First-principles data

| Compound | Space group | Case | experiment | Functional | Result |
|---|---|---|---|---|---|
| La12V6Sn | R-3 | - | - | r²SCAN | calculated band gap 0.00 eV |
| GdBiO3 | P21/m | - | - | r²SCAN | density 9.15 g cm⁻³; decomposition energy (negative if stable) 46 meV/atom; energy of cohesion 5.45 eV atom⁻¹ |
| rhombohedral TaW4C5 | #160 | - | - | r²SCAN | net spin moment 0.00 μ_B/atom |
| hexagonal VZn2 | #191 | j: 0.32, double counting: fixed, bands: pbesol, kelvin: 600 | - | PBEsol+DMFT at 600 K with J = 0.32 eV and a fixed double counting | relative DMFT spectral weight of the magnetic ions at the poorer gap edge (taken as 0 for no gap or a gap set by a wide band) 0.00 % |
| trigonal Ag3As2 | #164 | - | - | r2SCAN+rVV10 | density 8.01 g cm⁻³; decomposition energy (negative if stable) 258 meV/atom; energy of cohesion 2.87 eV atom⁻¹; D(E_F) 0.45 per eV per atom |
| triclinic GaTi2SiN5 | #2 | - | - | r²SCAN | calculated band gap 1.14 eV |
| tetragonal InRuO4 | #109 | - | - | r²SCAN | maximum local magnetic moment 1.39 μ_B; net magnetization 0.00 T; energetic preference for ferromagnetism over the lowest-lying alternative ordering -114 meV per magnetic atom |
| hexagonal La6Gd2O11 | #194 | - | - | r²SCAN | density 6.64 g cm⁻³; decomposition energy (negative if stable) 37 meV/atom; energy of cohesion 6.84 eV atom⁻¹ |
| monoclinic SrInRhO4 | #14 | - | - | r²SCAN | density 7.08 g cm⁻³; decomposition energy (negative if stable) 18 meV/atom; energy of cohesion 4.90 eV atom⁻¹ |
| L12 TaCo3 | Pm-3m | - | volume 12.36 Å³/atom (diffraction) | r²SCAN | average volume per atom 11.8 Å3/atom |
| NaHf2O3(BO3) | P21/c | - | - | r²SCAN | density 7.23 g cm⁻³; energy of cohesion 6.93 eV atom⁻¹ |
| trigonal Ca2MgS3 (10-12) | #164 | - | - | r²SCAN | E_vac − E_VBM 5.19 eV |
| Sr3NiO5 | Pnma | - | - | r2SCAN+U | net spin moment 0.00 μ_B/atom |
| orthorhombic Ta3Ru5 | #65 | - | - | r²SCAN | density 14.34 g cm⁻³; decomposition energy (negative if stable) 39 meV/atom; energy of cohesion 7.28 eV atom⁻¹; D(E_F) 0.57 per eV per atom |
| MgSO4 | Cmcm | - | - | G0W0 with the Bethe-Salpeter equation (from r2SCAN) | lowest direct exciton energy (G0W0+BSE) 8.85 eV; calculated excitonic binding energy entering the optical bandgap 1.05 eV |
| YVGe | I4/mmm | - | - | r²SCAN | density 5.74 g cm⁻³; decomposition energy (negative if stable) 25 meV/atom; energy of cohesion 4.92 eV atom⁻¹; D(E_F) 0.35 per eV per atom |
| monoclinic MnNi2Bi | #12 | - | - | r2SCAN+rVV10 | calculated band gap 0.00 eV |
| rhombohedral MgTi4V7O16 | #166 | - | - | r2SCAN+U | average volume per atom 11.0 Å3/atom |
| carbon dioxide phase I | - | - | - | the RPA on formation and cohesion (on r2SCAN's orbitals) | ΔE_f^RPA -1.38 eV atom⁻¹; RPA atomization energy per atom 5.39 eV atom⁻¹ |
| triclinic NiFe2SiO6 | #2 | - | - | r2SCAN+U | ΔH_f -2.01 eV atom⁻¹ |
| monoclinic CoGeMo2Se6 | #14 | - | - | r2SCAN+rVV10 | average volume per atom 19.9 Å3/atom |
| monoclinic Ni5Pt2 | #12 | - | - | r²SCAN | ΔH_f -0.08 eV atom⁻¹ |
| triclinic Cu2FeAlO5 | #2 | - | - | r2SCAN+U | density 5.29 g cm⁻³ |
| Li3MnBiTe | R-3m | - | - | r2SCAN+rVV10 | density 4.86 g cm⁻³; decomposition energy (negative if stable) 69 meV/atom; energy of cohesion 2.92 eV atom⁻¹ |